Computed values

[PBE+D4] AgI (Fm-3m): calculated smallest direct gap = 2.494 eV; vs lab value: AgI (P63mc): band gap = 2.8 eV
[GGA-PBE] BaNi9Sb5 (P63/mmc, No. 194): volume = 18 Å³/atom